DFT results

cubic CdTe, +3% uniaxial strain parallel to [001] / Stillinger-Weber (force field) / atomic volume 34.8 Å^3/atom [measured: unstrained CdTe (F-43m): volume 34.01 Å³/atom (diffraction)]
O3-NaScO2, +2% isotropic strain within the (0001) plane / PET-OMat-S (machine-learned potential) / average κL at 300 K 7.155 W m⁻¹ K⁻¹ / in-plane (⊥ c) lattice thermal conductivity at 300 K 8.647 W m⁻¹ K⁻¹ / lattice contribution to the c-axis thermal conductivity at 300 K 4.171 W m⁻¹ K⁻¹ / isotropic average of the lattice thermal conductivity tensor at 300 K in the absence of isotopic disorder 7.157 W m⁻¹ K⁻¹
hexagonal close-packed Mg / PW91 / ρλ figure of merit for c-axis transport 8.830 10⁻¹⁶ Ω m²
HfTi2C3 (No. 139) / DFT (PBEsol) / ρ0λ within the basal plane 34.76 10⁻¹⁶ Ω m² / ρλ figure of merit for c-axis transport 29.46 10⁻¹⁶ Ω m² / Hill-averaged Poisson ratio 0.209 / longitudinal wave velocity of the polycrystalline aggregate 7.910 km s⁻¹ / aggregate shear-wave velocity VS 4.799 km s⁻¹ / Debye temperature from elastic wave velocities 715.4 K
PdZn (P4/mmm), on the lattice of NiZn / PET-OMAD-S (machine-learned potential) / Hill-averaged shear modulus GH 119.3 GPa / VRH Young's modulus 324.4 GPa / elastic stiffness constant C11 592.2 GPa / elastic stiffness constant C12 248.2 GPa / elastic stiffness constant C13 346.7 GPa / elastic stiffness constant C33 422.0 GPa
AuAg2In (No. 156) / DFT (PBEsol) / orientationally averaged ρλ figure of merit 13.11 10⁻¹⁶ Ω m² / ρ0λ within the basal plane 13.24 10⁻¹⁶ Ω m² / ρλ figure of merit for c-axis transport 12.87 10⁻¹⁶ Ω m² / Hill-averaged Poisson ratio 0.393 / longitudinal wave velocity of the polycrystalline aggregate 3.378 km s⁻¹ / aggregate shear-wave velocity VS 1.421 km s⁻¹
Na2Au (No. 140) / DFT (PBEsol) / E_f -0.22 eV/atom
NbZr3N4 (No. 123) / PET-OMat-S (machine-learned potential) / atomic volume 11.9 Å^3/atom